Simulation summary

Formula & Space group & Theory & Remark & Result & lab value \\
\hline
CrRhZnGa & #216 & r²SCAN & metallic, and in good metals electrons carry most of the heat & bulk over shear modulus 2.25; longitudinal sound speed 5.32 km/s; transverse sound speed 2.81 km/s; mean sound speed 3.14 km/s; Debye temperature 391 K; minimum lattice thermal conductivity 1.1 W/(m K) & - \\
La3PdCu2In3 & #189 & r²SCAN & - & electrons per atom (filled shells, La 5d) 2.2; band centre from the Fermi level (filled shells, La 5d) -2.03 eV; electrons per atom (filled shells, La 4f) 0.2; band centre from the Fermi level (filled shells, La 4f) -1.42 eV; electrons per atom (filled shells, Pd 4d) 9.2; band centre from the Fermi level (filled shells, Pd 4d) -3.14 eV & - \\
LiC3O3N3H3Cl & #160 & r²SCAN+rVV10 & - & electron mass (in the ab plane) 3.3 m_e; electron mass (along c) 5.6 m_e & - \\
FeC6O4Cl2·3H2O & C2/c & r²SCAN+U+rVV10 & - & field gradient Vzz (Fe) 18.2 ×10²¹ V/m²; field gradient's asymmetry (Fe) 0.05; field gradient Vzz (Cl) 36.2 ×10²¹ V/m²; field gradient's asymmetry (Cl) 0.13; quadrupole coupling size (Cl) 71.6 MHz; highest NQR line (Cl) 35.9 MHz & - \\
CsRb2CoCl5 & #140 & HSE06 & - & sizes of the largest moments within atomic spheres (Co) 2.59 μB & - \\
ZrGaSn & #63 & r²SCAN & - & shear modulus 63.2 GPa; Young's modulus 156 GPa; Poisson ratio 0.23; density 7.50 g/cm³; hydrostatic bulk modulus 95.6 GPa; universal anisotropy index 0.60 & - \\
potassium hexachloromolybdate(IV) (K2MoCl6) & #12 & r²SCAN+U+rVV10 & - & volume 26.0 Å³ per atom & K2MoCl6 (Fm-3m): volume 26.55 Å³/atom (diffraction) \\
CaBi3 & P-1 & r²SCAN+rVV10 & - & interband ε2 (0.5 eV) 42; interband ε2 (0.75 eV) 34; interband ε2 (1 eV) 36; interband ε2 (1.25 eV) 35; interband ε2 (1.5 eV) 31; interband ε2 (2 eV) 28 & - \\